Simulation summary

DFT-r2SCAN gives Hf4Zr2FeAs2 [Amm2, #38] (-3% axial strain in the [010] direction) an average volume per atom of 18.7 Å³/atom.
HSE12s gives Sr2UCdO6 [Fm-3m, #225] an average volume per atom of 15.3 Å³/atom.
DFT-PBEsol gives B8P6SbAs [Amm2, #38] (-1.2% axial strain in the [001] direction) an average volume per atom of 12.4 Å³/atom.
PET-MAD-S 1.6 (machine-learned potential) predicts that ordered HgS0.25Se0.5Te0.25 [I-42m, #121] has an average volume per atom of 30.2 Å³/atom.
r2SCAN+D3(BJ) gives GeCl4 [I-42m, #121] (at 6 GPa) an average volume per atom of 21.6 Å³/atom. When GeCl4 (P21/c) at ambient pressure is measured, the volume is 29.76 Å³/atom (193 K, diffraction).
DFT-r2SCAN predicts that LaZr2Pd2 [I4/mmm, #139] has an average volume per atom of 23.7 Å³/atom.
EAM (force field) predicts that Ta6Al7 [R-3m] has an average volume per atom of 17.5 Å³/atom.
DFT-PBEsol predicts that Ti2FeCu [P4/mmm, #123] has an average volume per atom of 13.2 Å³/atom.
r2SCAN+D3(BJ) predicts that Cl [Cmce] (remark: doubtful) has an average volume per atom of 26.0 Å³/atom. In the lab, Cl (Cmce) shows a volume of 28.35 Å³/atom (100 K, diffraction).
DFT (LDA) gives HgCu7 [Fm-3m, #225] an average volume per atom of 12.1 Å³/atom.
HSE03 gives Ti5Mo4 [P-3m1, #164] (-1.2% biaxial strain parallel to (10-10)) an average volume per atom of 15.8 Å³/atom.
DFT-r2SCAN predicts that orthorhombic Cu3Ge (+2% biaxial strain parallel to (001)) has an average volume per atom of 12.6 Å³/atom.
PET-MAD-S 1.6+D3(BJ) (machine-learned potential) gives C7H5N [Pc, #7] an average volume per atom of 10.5 Å³/atom. Experiment gives C7H5N (Pc) a volume of 10.72 Å³/atom (135 K, diffraction).
DFT-PBEsol gives WTi2IrO8 [Cmm2, #35] (at 10 GPa) an average volume per atom of 10.3 Å³/atom.
DFT-PBEsol gives Cs4TaSb3N8 [P-4, #81] an average volume per atom of 20.3 Å³/atom.
PET-OMat-S (machine-learned potential) predicts that B2 AgSc [Pm-3m] has an average volume per atom of 20.3 Å³/atom. As measured, it has a volume of 19.86 Å³/atom (diffraction).